TlSe-type thallium indium disulfide by PBEsol (remark: doubtful) -> average ε∞ 8.383, mean long-wavelength refractive index 2.895 [measured: TlInS2 (C2/c): electronic permittivity 6.55 (in the basal plane, 300 K, Wemple-DiDomenico fit to the visible and near-infrared index), refractive index 2.56 (in the basal plane, 300 K, Wemple-DiDomenico fit to the index from reflection and transmission)]